First-principles data

At the GGA-PBEsol level, trigonal Ta₃C₂ (P-3m1, trigonal) shows a volume of 12.6 Å³ per atom. At the SevenNet-0 (machine-learned potential) level, orthorhombic Sn₂Cu₂NiAg₃ (Amm2, orthorhombic) shows a volume of 16.7 Å³ per atom. At the GGA-PBEsol level, tetragonal MnSr₂O₂Cl₂ (I4/mmm, tetragonal) (uniaxially strained by -0.8% along [001]) shows a volume of 17.5 Å³ per atom. According to PET-MAD-S 1.6 (machine-learned potential), monoclinic HgCu₂GeTe₂SSe (Cm, monoclinic) (uniaxially strained by -2.4% along [001]) has a volume of 24.8 Å³ per atom. According to optB88-vdW, rhombohedral Au₂PtBa₃As₃ (R32, rhombohedral) has a volume of 27.8 Å³ per atom. At the r²SCAN level, trigonal Zn₃Li₂ (P-3m1, trigonal) shows a volume of 15.7 Å³ per atom. At the WC level, chalcopyrite magnesium silicon nitride (at a pressure of 20 GPa) shows a volume of 9.6 Å³ per atom. According to r²SCAN, AuZn2Ga (P4/mmm) has a volume of 16.0 Å³ per atom. At the GGA-PBEsol level, monoclinic NbCrSr₂O₆ (C2/m, monoclinic) (uniaxially strained by +3% along [010]) (remark: not the ground state) shows a volume of 12.2 Å³ per atom. At the HSEsol level, orthorhombic RhIrMnTa (Pmmm, orthorhombic) (remark: doubtful: it relaxed to a cell whose proportions differ from the given one's by over 8%) shows a volume of 14.6 Å³ per atom. According to GGA-PBEsol, monoclinic Al₃GaP₂Bi₂ (C2, monoclinic) has a volume of 25.3 Å³ per atom. According to GGA-PBEsol, ZnTaVO6 (P1) (+3% biaxial strain in the (001) plane) has a volume of 14.9 Å³ per atom. At the PET-OMAD-S (machine-learned potential) level, Hf2CN4 (P-3m1) shows a volume of 12.1 Å³ per atom. At the GGA-PBEsol level, Ta2TiSi2C5 (P3m1) shows a volume of 12.2 Å³ per atom. At the HSE06+D3 level, ZrS3 (P21/m) (-2% uniaxial strain along [100]) shows a volume of 20.8 Å³ per atom. At the HSE level, cubic MnZrBa₂O₆ (Fm-3m, cubic) (remark: not the ground state) shows a volume of 13.0 Å³ per atom. At the r²SCAN level, orthorhombic Ca₂Cl₃F (Pmn2₁, orthorhombic) shows a volume of 21.3 Å³ per atom. According to GGA-PBEsol, monoclinic SiSn (Cm, monoclinic) (at a pressure of 3 GPa) has a volume of 25.4 Å³ per atom. According to r²SCAN, InAl3Sb4 (Pmm2) (-0.8% uniaxial strain along [100]) has a volume of 30.6 Å³ per atom. According to SevenNet-l3i5 (machine-learned potential), MoPdNi2Ge2 (P4mm) has a volume of 13.8 Å³ per atom. According to GGA-PBEsol, rhombohedral Sn₂SiGe₂ (R3m, rhombohedral) (at a pressure of 4 GPa) has a volume of 25.1 Å³ per atom. At the MACE-MPA-0 (machine-learned potential) level, tetragonal PtLa₂Se (P4/mmm, tetragonal) shows a volume of 28.3 Å³ per atom. According to r²SCAN, Na2CdSnSe4 (I-4) has a volume of 30.6 Å³ per atom. According to MACE-MPA-0 (machine-learned potential), BaCuIn5 (P4/mmm) has a volume of 27.0 Å³ per atom. At the vdW-DF3-opt2 level, tetragonal PdHf₂Sb₃ (P-4m2, tetragonal) shows a volume of 21.9 Å³ per atom. According to HSE06+D3(BJ), rhombohedral NbTe₂H (R3m, rhombohedral) has a volume of 18.5 Å³ per atom. According to r²SCAN, orthorhombic Zn₃CdTe₄ (Amm2, orthorhombic) has a volume of 30.2 Å³ per atom. According to r2SCAN+D3(BJ), ScTi5W2Zn4 (I4/mmm) has a volume of 15.9 Å³ per atom. According to GGA-PBEsol, tetragonal Y₂SbO₂ (I4/mmm, tetragonal) has a volume of 19.1 Å³ per atom. At the TM level, trigonal Ta₂SrBa₃O₉ (P-3m1, trigonal) (+2.4% (10-10) biaxial strain) shows a volume of 16.1 Å³ per atom. In experiments on unstrained Ta2SrBa3O9 (P63/mmc), the volume is 16.34 Å³/atom (diffraction). According to GGA-PBEsol, tetragonal Mo₅Ta₂Nb (I4/mmm, tetragonal) has a volume of 16.1 Å³ per atom. According to LDA, L10 FeNi (P4/mmm, tetragonal) (uniaxially strained by -3% along [100]) has a volume of 10.1 Å³ per atom. When unstrained FeNi (P4/mmm) is measured, the volume is 11.49 Å³/atom (diffraction).